{"formula": "delta-AuSn", "sg": "P6_3/mmc", "case": "lead dopant on a tin site, 1 out of 16", "xc": "MACE-MPA-0 (machine-learned potential)", "ΔE_sub [eV]": 0.20}
{"formula": "Ga3AsSb2", "sg": "Imm2", "case": "neutral arsenic antisite on the gallium site (next to 2 As and 2 Sb), 30 atoms/cell", "xc": "PBEsol", "average nearest-neighbor outward relaxation at the defect site [angstrom]": 0.106, "largest displacement magnitude among host-lattice atoms [angstrom]": 0.221}
{"formula": "Cd2Hg2Se3Te", "sg": "Pm", "case": "neutral Hg vacancy (next to 3 Se and 1 Te), 32-atom cell", "xc": "PBEsol", "average nearest-neighbor outward relaxation at the defect site [angstrom]": -0.270, "largest displacement magnitude among host-lattice atoms [angstrom]": 0.479}
{"formula": "Ag6SnSb", "sg": "Pmm2", "case": "neutral Sb-on-Ag antisite (site 3 of 4), 32-atom cell, from the pure elements", "xc": "PBE", "E_f [eV]": 0.93}
{"formula": "IrPtGe2", "sg": "Pmn2_1", "case": "(100) facet, 7.3-Å-thick slab", "xc": "MACE-MPA-0 (machine-learned potential)", "surface formation energy [J/m^2]": 1.28}
{"formula": "orthorhombic tridymite (silica)", "sg": "C222_1", "case": "(110) facet, 4.4-Å-thick slab", "xc": "PBE", "theoretical E_g^dir [eV]": 5.370, "observed": "bulk SiO2 (P42/mnm): optical gap = 8.75 eV (single crystal, 290 K, optical absorption threshold)"}
{"formula": "InGaSSe", "sg": "R3m", "xc": "LDA", "atomic volume [A^3/atom]": 23.9}
{"formula": "zinc tin arsenide (ZnSnAs2)", "sg": "P3m1", "case": "(11-20) facet, 4.2-Å-thick slab", "xc": "PBE", "electron affinity (EA) [eV]": 4.00}
{"formula": "TaVSn2S8", "case": "two-dimensional crystal", "xc": "PBE", "density of states within about 0.4 eV of the Fermi energy [states/eV per atom]": 0.327, "degree of spin polarisation around E_F [%]": 54.13, "largest atomic spin magnetic moment [μ_B]": 1.236}
{"formula": "lead tetrafluoride (PbF4)", "sg": "I4/mmm", "case": "neutral vacant fluorine site (2-fold site), 25-atom simulation cell, Pb-rich chemical potentials", "xc": "PBE+D3(BJ)", "E_f [eV]": 0.43}
{"formula": "MoSSe", "sg": "P-3m1", "xc": "PET-MAD-S 1.6+D3(BJ) (machine-learned potential)", "E_f [eV atom⁻¹]": -0.90}
{"formula": "PdP2", "sg": "C2/c", "case": "(100) surface, 5.9 Å film", "xc": "r2SCAN", "average nearest-neighbor distance [angstrom]": 2.223, "slab thickness d between the centres of the outermost atoms [angstrom]": 2.982, "minimum distance between any two atoms [angstrom]": 2.193}
{"formula": "thallium tetrachlorozincate (Tl2ZnCl4)", "sg": "P2_1", "xc": "AM05", "E_f [eV atom⁻¹]": -1.22}
{"formula": "Cd2Zn3S4Se", "sg": "Cm", "case": "neutral Zn vacancy (site 3 of 3), 30-atom cell", "xc": "PBE", "average nearest-neighbor outward relaxation at the defect site [angstrom]": 0.098, "largest displacement magnitude among host-lattice atoms [angstrom]": 0.146}
{"formula": "Co2Ni3Cu", "sg": "Cm", "xc": "MACE-MPA-0 (machine-learned potential)", "atomic volume [A^3/atom]": 11.1}
{"formula": "MnZnBr4", "sg": "P2/m", "case": "two-dimensional crystal, 1 ML", "xc": "HSE06", "electron affinity (EA) [eV]": 3.53}
{"formula": "ScAgS2", "sg": "R3m", "case": "(11-20) facet, 3.7-Å-thick slab", "xc": "PBEsol", "IP [eV]": 5.86}
{"formula": "VMoN2", "sg": "P-3m1", "case": "(10-10) facet, 7.3-Å-thick slab", "xc": "LDA", "surface formation energy [J/m^2]": 2.80}
{"formula": "TiTaRu2", "sg": "P4/mmm", "xc": "PBEsol", "density of states within about 0.2 eV of the Fermi energy [states/eV per atom]": 0.778, "avg. Fermi velocity v_F [10⁵ m/s]": 3.470}
{"formula": "nickel gallium sulfide (NiGa2S4)", "case": "manganese dopant on a gallium site in a sheet, 1 out of 8", "xc": "PBE", "remark": "not the ground state; doubtful", "work function [eV]": 5.27}
{"formula": "KCaCO3F", "sg": "P-6m2", "case": "(11-20) facet, 12.9-Å-thick slab", "xc": "r²SCAN+D3(BJ)-ATM", "electron affinity (EA) [eV]": 1.33}
{"formula": "Co2NiSi6", "sg": "I4/mmm", "case": "(100) facet, 7.5-Å-thick slab", "xc": "PBEsol", "electronic density of states at the Fermi level N(E_F) [states/eV per atom]": 0.548}
{"formula": "Ga2NP", "sg": "P3m1", "case": "neutral N vacancy (site 1 of 3), 36-atom cell", "xc": "PBE+D3", "remark": "doubtful", "total magnetic moment per cell [μ_B]": 0.128, "largest atomic spin magnetic moment [μ_B]": 0.009}
{"formula": "In3Al2As4Sb", "sg": "Cm", "case": "(010) facet, 6.4-Å-thick slab", "xc": "PET-OMat-S (machine-learned potential)", "surface formation energy [J/m^2]": 0.52}
{"formula": "marcasite-type FeSe2", "sg": "Pnnm", "case": "Co substituting for Fe, 1 in 8", "xc": "PBE", "theoretical energy gap between occupied and unoccupied states [eV]": 0.000}
{"formula": "Sr2ZnTeO6", "sg": "Fm-3m", "xc": "MACE-MPA-0 (machine-learned potential)", "atomic volume [A^3/atom]": 13.2}
{"formula": "InAlAsP", "sg": "Pmm2", "case": "neutral vacant indium site, 32 atoms/cell", "xc": "r2SCAN", "remark": "doubtful: the moment doesn't fit the electron count, so bands are partly filled on this k-mesh", "total magnetic moment per cell [μ_B]": 0.788, "largest atomic spin magnetic moment [μ_B]": 0.152}
{"formula": "GaAlNAs", "sg": "Pmm2", "case": "carbon dopant on a nitrogen site, x_C = 25%", "xc": "LDA", "density of states within about 0.4 eV of the Fermi energy [states/eV per atom]": 0.186}
{"formula": "zinc blende Si0.5Ge0.5", "case": "(110) facet, 15.9 Å thick hydrogen-passivated film", "xc": "PBE", "IP [eV]": 4.47}
{"formula": "SrAuSi3", "sg": "I4mm", "case": "(100) facet, 4.5-Å-thick slab", "xc": "PBE", "remark": "doubtful", "density of states within about 0.2 eV of the Fermi energy [states/eV per atom]": 0.503}
{"formula": "rutile (titanium dioxide)", "case": "(100) facet, 13.9-Å-thick slab", "xc": "WC", "surface formation energy [J/m^2]": 0.89, "observed": "TiO2 (rutile, P42/mnm): mean surface energy = 2.2 J/m² (anhydrous surface)"}
{"formula": "molybdenum trisulfide (MoS3)", "sg": "Imma", "case": "neutral molybdenum antisite on the sulfur site (2-fold site), 32 atoms/cell", "xc": "PBE", "density of states within about 0.4 eV of the Fermi energy [states/eV per atom]": 0.536}